Experiment gives Dy2S3 (Pnma) a band gap of 1.77 eV (orthorhombic).
Task: estimate the vdW-DF3-opt2 result for α-Dy<sub>2</sub>S<sub>3</sub> (remark: 4f levels left out).
Answer: calculated minimum direct band gap 0.65 eV

Q: What does vdW-DF2 give for honeycomb IrNa<sub>2</sub>O<sub>3</sub>?
A: The net magnetization is 0.2 μB per atom.

Measurements on Ir2La (Fd-3m) find a = 7.688 Å (C15 Cu2Mg type).
Task: estimate the r2SCAN+rVV10 result for C15 Ir<sub>2</sub>La.
Answer: unit-cell parameter a 7.672 angstrom

Task: estimate the hybrid DFT (HSE06) result for orthorhombic SnMgSrSe<sub>4</sub> (space group Fdd2) (structure from r2SCAN with the rVV10 vdW correction).
Answer: calculated minimum direct band gap 2.85 eV

Task: estimate the revPBE+D3 result for tetragonal WOCl<sub>4</sub> (space group I4) (remark: D3 may have made this false).
Answer: calculated bandgap energy 1.9 eV

Q: What does vdW-DF-cx give for monoclinic NaH<sub>3</sub>Se<sub>2</sub>O<sub>6</sub> (space group P2<sub>1</sub>/c)?
A: The volume is 12 Å³ per atom.

Task: estimate the DFT-PBE result for tetragonal Fe<sub>2</sub>Ge<sub>3</sub> (space group P-4c2).
Answer: formation energy per atom -0.1 eV per atom

Experimentally, Sr3P2O8 (R-3m) has a volume of 12.69 Å³/atom (diffraction).
Q: What does r2SCAN, at 300 K with vibrations give for α-Sr<sub>3</sub>P<sub>2</sub>O<sub>8</sub> (space group R-3m)?
A: The volume is 13 Å³ per atom.

Q: What does LAK give for A15-type V<sub>3</sub>Ge (remark: in its own antiferromagnetic order)?
A: The net magnetization is 0.0 μB per atom.

Task: estimate the DFT-PBEsol result for tetragonal NiMn (space group P4/mmm).
Answer: formation energy per atom -0.1 eV per atom

In the lab, Sb2Te2Se (R-3m) shows a volume of 30.32 Å³/atom (302 K, diffraction).
Q: What does r2SCAN+D4 give for tetradymite-type Sb<sub>2</sub>Te<sub>2</sub>Se?
A: The volume is 31 Å³ per atom.

Task: estimate the PET-OMATPES (a learned potential that was trained on r2SCAN), at its own relaxed structure and not DFT's result for Heusler AlHfPd<sub>2</sub> (space group Fm-3m).
Answer: volume 16 Å³ per atom